compound; space group; system; functional; remark; result; measured
rhombohedral GeSe₂Zn; R3̄m; -; PBEsol; -; volume 19.8 A^3/atom; -
monoclinic AgF₄OV; P2₁/c; -; PBE+U; -; magnetic moment 0.00 Bohr magnetons per atom; -
NbNi9Ga2; P4/mmm; -1% biaxial strain in the (001) plane; LAK; doubtful: the average over energy may be far from the value at the Fermi level itself, and can even change the other way; DOS near EF (about ±0.4 eV) 0.513 states/eV per atom; -
monoclinic Al₄As₂PSb; Pm; -1.5% equibiaxial strain in (010); GFN1-xTB (tight binding); -; lowest zone-center optical phonon frequency (negative if imaginary) -35.09 1/cm; -
tetragonal O₈SiSnZn₄; I4̄; fixed Zn₄GeSiO₈ cell; PBE; doubtful; hole effective mass (harmonic mean over directions) 4.569 m_0; -
rhombohedral Bi₂InO₆Sc; R3; sheared by +2.25% between the [0001] and [112̄0] axes; PBE; -; "hole effective mass (harmonic mean over directions) 4.299 m_0; energy difference ΔE with respect to the unstrained lattice 0.860 meV per atom; shearing stress 0.848 GPa"; -
cubic double perovskite Ba₂NbO₆Y; -; +0.75% equibiaxial strain in (001); PBE; doubtful; hole effective mass (harmonic mean over directions) 1.415 m_0; -
cubic AlP; F4̄3m; fixed AlAs cell; GW (G₀W₀@LDA); -; calculated energy gap 2.47 eV; unstrained AlP (F-43m): band gap = 2.45 eV (300 K, indirect absorption edge)
orthorhombic Mo₂ReSe₈W; Pmm2; fixed WMo₂ReS₈ cell; rev-vdW-DF2; -; "average nearest-neighbor distance 2.504 Å; mean distance between the selenium site and the 3 closest atoms 2.511 Å"; -
W4N3; I4/mmm; -; LDA; doubtful: it includes the strain energy of another functional's geometry; heat of formation -0.28 eV per atom; -
monoclinic GeSi₃Ti₃Zr; Pm; -4.5% equibiaxial strain in (001); PBEsol; -; "longest Zr–neighbour distance in the first coordination sphere 2.927 Å; lattice strain perpendicular to the (001) planes 4.792 %"; -
rhombohedral Ge₂InSbTe₅; R3m; -; rev-vdW-DF2; -; DOS near EF (about ±0.2 eV) 0.269 states/eV per atom; -
monoclinic MoN₂W; Cc; -1% equibiaxial strain in (001); r2SCAN; -; "DOS near EF (about ±0.4 eV) 0.341 states/eV per atom; energy difference ΔE with respect to the unstrained lattice 3.903 meV per atom; mean in-plane stress (negative in compression) -5.652 GPa"; -
trigonal C₂SiTi; P3m1; -; PBEsol; -; calculated energy gap 0.78 eV; -
trigonal AlBNP; P3m1; -; GW (G₀W₀@PBE); -; calculated energy gap 2.20 eV; -
monoclinic Al₇As₄P₃; C2; +2% equibiaxial strain in (001); GFN1-xTB (tight binding); -; volume 21.9 A^3/atom; -
wurtzite AsIn; P6₃mc; +1% equibiaxial strain in (112̄0); HSE06; doubtful: the step to a band edge, which was taken from another method's bands, may not hold here; calculated energy gap 0.00 eV; AsIn (wurtzite, P63mc): band gap = 0.48 eV (nanostructure, 10 K, polarized photocurrent spectroscopy)
trigonal Al₂NP; P3m1; +2.4% equibiaxial strain in (101̄0); PET-MAD-S 1.6 (machine-learned potential); without LO-TO splitting; top zone-centre optical mode 634 1/cm; -
monoclinic Ge₂MoSi₂W; C2/m; (010) biaxial strain, ε∥ = +1.5%, ε⊥ = 0; PBEsol; -; "average nearest-neighbor distance 2.655 Å; shortest Mo–neighbor distance in the first coordination shell 2.684 Å; longest Mo–neighbour distance in the first coordination sphere 2.723 Å"; -
C14 Fe₂Sc; -; AFM, alternating (112̄0) planes; PBEsol; doubtful; "highest spin magnetic moment among all atomic sites 1.352 μ_B; ΔE relative to the FM-initialized calculation 78.42 meV per Fe atom"; -
MgZnO2; Pmc21; -; r2SCAN+D4; doubtful: it includes the strain energy of another functional's geometry; relative energy E_rel (reference: Pmn21 ordering) -11.06 meV per atom; -
anti-Ruddlesden–Popper As₂Ba₄O; I4/mmm; -; PBEsol; -; heat of formation -1.50 eV per atom; -
tetragonal SSeSn₅Te₃; I4mm; -; PET-OMAD-S (machine-learned potential); -; lowest zone-center optical phonon frequency (negative if imaginary) -86.39 1/cm; -
tetragonal Bi₂Th; P4/nmm; at a pressure of 4 GPa; PBEsol; -; DOS near EF (about ±0.2 eV) 0.390 states/eV per atom; -
Ti2IrCu; P4/mmm; -; LDA; -; calculated energy gap 0.00 eV; -
orthorhombic Si₂TiV; Cmmm; uniaxial strain ε = +1.5% along [001]; MACE-MPA-0 (machine-learned potential); -; "energy difference ΔE with respect to the unstrained lattice 1.386 meV per atom; uniaxial stress (+ tensile, − compressive) 2.103 GPa"; -
trigonal CrCuSeTe; P3m1; -; PBEsol; -; "calculated density 7.159 g/cm³; average nearest-neighbor distance 2.630 Å; lattice constant a 3.879 Å; cell length c 5.735 Å; mean distance between the copper site and the 8 closest atoms 2.723 Å"; -
corundum-type Ti2O3; R-3c; +1% biaxial strain in the (0001) plane; GFN1-xTB (tight binding); -; "DOS near EF (about ±0.2 eV) 1.811 states/eV per atom; energy difference ΔE with respect to the unstrained lattice 1.685 meV per atom; mean in-plane stress (negative in compression) 2.674 GPa"; -
monoclinic HfO₈Ti₃; Cm; -1.5% equibiaxial strain in (100); LAK; doubtful; electron effective mass m* 2.34 m_0; -
hexagonal Ba₂H₃NO₆; P6̄2m; -; GLLB-SC; -; calculated energy gap 4.33 eV; -
Al3P2As; P3m1; -; optB88-vdW; -; hole effective mass (harmonic mean over directions) 0.324 m_0; -
tetragonal MgO₄SnZn₂; P4̄2m; -; WC; doubtful; hole effective mass (harmonic mean over directions) 1.670 m_0; -